Computed values

Al3As2Sb (I-4m2) / PBE / volume per atom: 25.6 Å^3/atom
FeNiO6Ti2 (R3), (0001) in-plane biaxial strain of +2% / PBE+U / magnetization M: 0.60 μB/atom
ClCu2F (P4/mmm), at 4 GPa / PET-OMAD-S (machine-learned potential) / volume per atom: 12.8 Å^3/atom
hcp La (P63/mmc) / CHGNet 0.3.0 (machine-learned potential) / volume per atom: 37.7 Å^3/atom; vs experimental value: La (Fm-3m): volume 37.03 Å³/atom (diffraction)
SeSnTeZn (R3m) / rev-vdW-DF2 / DOS within ~0.2 eV of EF: 0.089 states/eV per atom
cubic O2Zr (Fm-3m) / GW (G₀W₀@PBE) / theoretical band gap: 4.84 eV; vs experimental value: band gap 5.8 eV (cubic fluorite, indirect)
SnWO5 (Cc), -3% uniaxial strain along [010], other dimensions held / r2SCAN (remark: doubtful) / CBM effective mass: 1.34 m_0
GeS, sheet / HSE06@PBE / theoretical band gap: 2.45 eV
CuAl (P-6m2), -0.75% uniaxial strain along [0001] / PET-OMAD-S (machine-learned potential) (remark: without LO-TO splitting) / ω_max(Γ): 311 1/cm
c-BN / non-SCC DFTB (tight binding) / theoretical lowest direct band-gap energy E_dir: 8.966 eV; vs experimental value: BN (hexagonal (layered), P63/mmc): smallest direct gap 6.42 eV (film, 300 K, photocurrent excitation spectroscopy)
C2SiTi (Cm), (001) in-plane biaxial strain of +1.6% / HSEsol / theoretical band gap: 1.64 eV
BaBiMn2Sb (P3m1) / LDA / magnetization M: 0.00 μB/atom
CrO6W (P21/m) / rev-vdW-DF2 / mh* (harmonic average over directions): 1.724 m_0
Al2AsGa4P5 (Cm), (001) in-plane biaxial strain of +1% / GFN1-xTB (tight binding) / energy relative to the unstrained structure: 1.620 meV per atom / avg. in-plane stress (+ = tension): 1.160 GPa
AlN4Sc2Y (Cm), (100) in-plane biaxial strain of +0.75% / PBEsol (remark: doubtful: the gap is so narrow that the bands may be inverted) / CBM effective mass: 0.26 m_0
ReS4W (P-6m2), at 2 GPa / rev-vdW-DF2 / ΔV/V: -4.141 %